Computed values

| compound | symmetry | system | method | remark | result | observed |
|---|---|---|---|---|---|---|
| Sc$_{2}$In$_{2}$S (scandium indium sulfide) | #166 | - | r2SCAN | - | lattice constant a 3.527 Å; lattice constant c 31.45 Å | - |
| TaW$_{3}$MoN$_{5}$ (tantalum tungsten molybdenum nitride) | #156 | oxygen-on-nitrogen substitution (site 1 of 5), 1 in 20 | r2SCAN | - | lattice constant a 2.878 Å; lattice constant c 14.49 Å; average distance from the dopant site to its 6 nearest neighbors 2.312 Å; relative change in volume per atom 0.897 % | - |
| K2NiF4-type Ba$_{2}$ZrO$_{4}$ | - | cerium-on-barium substitution, 1 in 10 | PBEsol | - | lattice constant a 4.182 Å; lattice constant c 13.12 Å; average distance from the dopant site to its 9 nearest neighbors 2.706 Å; relative change in volume per atom -1.023 % | - |
| GeGa$_{4}$Se$_{7}$ | #7 | - | r2SCAN | - | lattice constant a 7.568 Å; unit-cell parameter b 6.779 Å; lattice constant c 13.12 Å | - |
| ZrTaNbN (zirconium tantalum niobium nitride) | #99 | - | r2SCAN | - | lattice constant a 3.319 Å; lattice constant c 11.19 Å; volumetric mass density 10.21 g/cc; mean nearest-neighbor separation 2.313 Å; average nearest-neighbor distance for tantalum atoms 2.466 Å | - |
| Hf$_{5}$TiN$_{6}$ (hafnium titanium nitride) | #155 | - | r2SCAN | - | lattice constant a 5.391 Å; lattice constant c 16.17 Å | - |
| Hf-Zr-Au-Ag compound HfZrAuAg | #99 | - | r2SCAN | - | lattice constant a 3.485 Å; lattice constant c 6.459 Å; volumetric mass density 12.16 g/cc; mean nearest-neighbor separation 2.887 Å; shortest interatomic distance 2.858 Å | - |
| Mn-Fe compound Mn$_{2}$Fe | #15 | - | r2SCAN | - | lattice constant a 7.389 Å; unit-cell parameter b 4.234 Å; lattice constant c 4.632 Å; volumetric mass density 8.973 g/cc; mean nearest-neighbor separation 2.356 Å; β (conventional cell) 122.2 deg | - |
| rhombohedral perovskite BiAlO$_{3}$ | - | yttrium-on-bismuth substitution, 25% Y | HSE06 | - | lattice constant a 5.327 Å; lattice constant c 13.15 Å; average distance from the dopant site to its 6 nearest neighbors 2.336 Å; relative change in volume per atom -3.122 % | - |
| Mg$_{2}$IrCuO$_{6}$ (magnesium iridium copper oxide) | #146 | nickel-on-copper substitution, 1 in 4 | r2SCAN | doubtful: the cells may be in different spin or electronic states, so their differences needn't come from the stated change | lattice constant a 5.086 Å; lattice constant c 13.62 Å; average distance from the dopant site to its 6 nearest neighbors 2.030 Å; relative change in volume per atom 0.248 % | - |
| ilmenite-type ZnGeO3 | R-3 | Sc substituting for Zn, 1 in 8 | r2SCAN | - | lattice constant a 5.015 Å; lattice constant c 14.01 Å; average distance from the dopant site to its 3 nearest neighbors 2.055 Å; relative change in volume per atom 2.622 % | - |
| Cu3Au-type TiPt$_{3}$ | - | arsenic-on-platinum substitution, 1 in 24 | r2SCAN | - | lattice constant a 3.928 Å; average distance from the dopant site to its 12 nearest neighbors 2.802 Å; relative change in volume per atom 0.573 % | - |
| TlCdF$_{2}$Cl | #99 | - | r2SCAN+rVV10 | - | lattice constant a 4.413 Å; lattice constant c 5.308 Å | - |
| HfS3 | P21/m | Na substituting for Hf, 1 in 8 | r2SCAN+rVV10 | - | lattice constant a 5.143 Å; unit-cell parameter b 3.606 Å; lattice constant c 9.237 Å; average distance from the dopant site to its 8 nearest neighbors 2.920 Å; relative change in volume per atom 3.830 % | - |
| distrontium silicide | #62 | - | PBEsol | - | lattice constant a 7.970 Å; unit-cell parameter b 5.092 Å; lattice constant c 9.486 Å; volumetric mass density 3.508 g/cc; mean nearest-neighbor separation 3.167 Å; shortest interatomic distance 3.135 Å | a = 8.11, b = 5.15, c = 9.54 Å (diffraction, on the paper's own axes) |
| Si$_{3}$C$_{2}$Sn | #156 | phosphorus-on-carbon substitution (site 2 of 4), 1 in 12 | r2SCAN | - | lattice constant a 3.536 Å; lattice constant c 17.51 Å; average distance from the dopant site to its 4 nearest neighbors 2.462 Å; relative change in volume per atom 3.505 % | - |
| Y$_{2}$NiSi$_{2}$ (yttrium nickel silicide) | #12 | - | r2SCAN | - | lattice constant a 10.25 Å; unit-cell parameter b 4.169 Å; lattice constant c 10.06 Å; volumetric mass density 5.137 g/cc; mean nearest-neighbor separation 2.603 Å; β (conventional cell) 118.3 deg | - |
| NiCuGa4 | Fmmm | Au substituting for Ni, 1 in 4 | r2SCAN | doubtful: the k-mesh, or the interpolation on it, may be too coarse | lattice constant a 8.567 Å; unit-cell parameter b 8.452 Å; lattice constant c 10.04 Å | - |
| AgIn$_{3}$Sb$_{2}$Te$_{2}$ | #115 | cadmium-on-indium substitution (next to 2 Sb and 2 Te), 1 in 12 | r2SCAN | - | lattice constant a 4.589 Å; lattice constant c 13.13 Å; average distance from the dopant site to its 4 nearest neighbors 2.821 Å; relative change in volume per atom -0.399 % | - |
| Sc$_{2}$AsSb | #166 | germanium-on-antimony substitution, 1 in 7 | r2SCAN | - | lattice constant a 3.978 Å; lattice constant c 19.84 Å; average distance from the dopant site to its 6 nearest neighbors 2.801 Å; relative change in volume per atom -1.299 % | - |
| KNa$_{4}$I$_{5}$ (potassium sodium iodide) | #71 | cesium-on-potassium substitution, 1 in 5 | r2SCAN | - | lattice constant a 4.642 Å; unit-cell parameter b 6.719 Å; lattice constant c 23.48 Å; average distance from the dopant site to its 6 nearest neighbors 3.606 Å; relative change in volume per atom 1.794 % | - |
| Ta-Cu compound TaCu$_{5}$ | - | (101)-oriented film, about 10 Å thick ({301} on the underlying tetragonal axes) | PBEsol | - | lattice constant a 2.707 Å; unit-cell parameter b 10.53 Å; mean nearest-neighbor separation 2.487 Å; separation of the outermost nuclei along the surface normal 9.319 Å | - |
| Hf-Rh-Al compound Hf$_{2}$RhAl$_{3}$ | #166 | germanium-on-aluminum substitution, 8.33% Ge | r2SCAN | - | lattice constant a 5.251 Å; lattice constant c 12.51 Å; average distance from the dopant site to its 6 nearest neighbors 2.626 Å; relative change in volume per atom -0.317 % | - |
| Y4Zr3O12 | P-1 | H substituting for O (site 1 of 6), 1 in 24 | HSE06 | - | lattice constant a 6.310 Å; unit-cell parameter b 6.351 Å; lattice constant c 6.545 Å; average distance from the dopant site to its 3 nearest neighbors 2.242 Å; relative change in volume per atom 0.038 % | - |
| L12 Au$_{3}$Cu | - | gallium-on-copper substitution, 25% Ga | r2SCAN | - | lattice constant a 4.030 Å; average distance from the dopant site to its 12 nearest neighbors 2.864 Å; relative change in volume per atom 1.506 % | - |
| Ga2AlNAs2 | Cm | - | r2SCAN | - | lattice constant a 12.36 Å; unit-cell parameter b 3.741 Å; lattice constant c 5.197 Å; volumetric mass density 5.018 g/cc; mean nearest-neighbor separation 2.111 Å; β (conventional cell) 114.6 deg | - |
| Sc2C | P-3m1 | B substituting for C, 1 in 9 | r2SCAN | - | lattice constant a 3.342 Å; lattice constant c 5.692 Å; average distance from the dopant site to its 6 nearest neighbors 2.346 Å; relative change in volume per atom 1.666 % | - |
| Ti-Cu-Al compound Ti$_{3}$Cu$_{4}$Al | #25 | germanium-on-aluminum substitution, 1 in 4 | r2SCAN | - | lattice constant a 3.031 Å; unit-cell parameter b 6.133 Å; lattice constant c 5.938 Å; average distance from the dopant site to its 14 nearest neighbors 2.815 Å; relative change in volume per atom -0.159 % | - |
| IGZO | #160 | - | r2SCAN | - | lattice constant a 3.311 Å; lattice constant c 25.76 Å | - |
| Zr$_{4}$Ni$_{7}$Ge$_{6}$ (zirconium nickel germanide) | #229 | - | r2SCAN | - | lattice constant a 7.895 Å | - |
| MnRu5Al4 | P4/mmm | - | r2SCAN | - | lattice constant a 2.978 Å; lattice constant c 14.96 Å | - |
| full-Heusler Co$_{2}$FeAl | - | silicon-on-aluminum substitution, 1 in 8 | r2SCAN | - | lattice constant a 5.650 Å; average distance from the dopant site to its 8 nearest neighbors 2.404 Å; relative change in volume per atom -0.460 % | - |